Simulation summary

4H-SiC (P63mc) (+0.75% biaxial strain in the (0001) plane) was studied in CHGNet 0.3.0+D3(BJ) (machine-learned potential), where its cell volume per atom equals 10.3 Å3/atom. Measurements on unstrained SiC (R3m) find a volume of 10.33 Å³/atom (diffraction).
Within DFT (PBEsol), a sheet of WMoReS6 is found to have an E_vac − E_F of 4.19 eV.
AlN (F-43m) (on the lattice of GaN) was studied in DFT (PBEsol) (remark: without LO-TO splitting), where its highest phonon wavenumber at q = 0 (without LO–TO splitting) equals 581 cm⁻¹. As measured, AlN (F-43m) has a highest zone-centre phonon of 646 cm⁻¹ (film, infrared spectroscopic ellipsometry).
TiNi (P4/nmm) (+2% biaxial strain in the (001) plane) was studied in DFT (PBEsol), where its DOS at E_F equals 1.296 states/eV per atom, its mean Fermi velocity ⟨v_F⟩ equals 2.049 10⁵ m/s, its total energy per atom referenced to zero strain equals 7.356 meV/atom and its average in-plane stress (σ_xx + σ_yy)/2 (tensile > 0) equals 4.335 GPa.
Within PBE+D3(BJ), S1 Se1 Si1 (P3m1, No. 156) (remark: doubtful) is found to have an elastic modulus C11 of 182.8 GPa.
Within DFT (PBEsol), Ru2GeSi (P21/m) is found to have a formation energy of -0.43 eV per atom.
ScVZn2 (P4/mmm) (spins alternating (100) planes) was studied in DFT-LDA, where its calculated bandgap equals 0.00 eV.
Within DFT-LDA, RuCo3PdSi10 (Imm2) (remark: doubtful: it includes the strain energy of another functional's geometry) is found to have a formation energy of -0.49 eV per atom.
Within r2SCAN meta-GGA, Au1 Cl1 Ga1 N1 (R3m, No. 160) is found to have a cell volume per atom of 15.5 Å3/atom.
Within r2SCAN meta-GGA, bcc Fe (Im-3m) is found to have an elastic modulus C12 of 157.6 GPa, an elastic modulus C44 of 99.46 GPa, a largest single-site spin moment (m_max) of 2.715 μB, a ν_VRH of 0.337, a longitudinal wave speed c_L in a polycrystal of 5.849 km s⁻¹ and an isotropic aggregate V_S of 2.898 km s⁻¹. Experiment gives it a C12 of 141 GPa (α, single crystal), a C44 of 116 GPa (α, 298 K), an ordered moment of 2.2 μB (for Fe, neutron scattering), a Poisson's ratio of 0.28 (α, 293 K), a longitudinal speed of sound of 5.85 km/s (polycrystal, 293 K) and a transverse speed of sound of 3.22 km/s (soft iron).
Al3In (I4/mmm) (+1% biaxial strain in the (001) plane) was studied in PET-OMat-S (machine-learned potential), where its total energy per atom referenced to zero strain equals 0.771 meV/atom and its average in-plane stress (σ_xx + σ_yy)/2 (tensile > 0) equals 0.612 GPa.
Within DFT (PBEsol), Al2 C2 Mo3 Ti1 (P3m1, No. 156) (uniaxial strain ∥ [0001]: +2%) (remark: doubtful: the k-mesh, or the interpolation on it, may be too coarse) is found to have an electronic density of states near the Fermi level (within about 0.2 eV) of 0.404 states/eV per atom.
Ba3 O5 Ti1 (I4/mcm, No. 140) (pressurized to 16 GPa) was studied in r2SCAN meta-GGA, where its calculated direct gap E_g,dir equals 3.026 eV.
Within SevenNet-0 (machine-learned potential), Mg1 P2 Sn1 (R3m, No. 160) is found to have a cell volume per atom of 25.7 Å3/atom.
Al9 Fe2 Ho1 (P6/mmm, No. 191) was studied in DFT (PBE), where its formation energy equals -0.27 eV per atom.
InCu7O4 (C2/m) (-3% biaxial strain in the (100) plane, other dimensions held) was studied in DFT (PBEsol) (remark: doubtful), where its total energy per atom referenced to zero strain equals 17.56 meV/atom.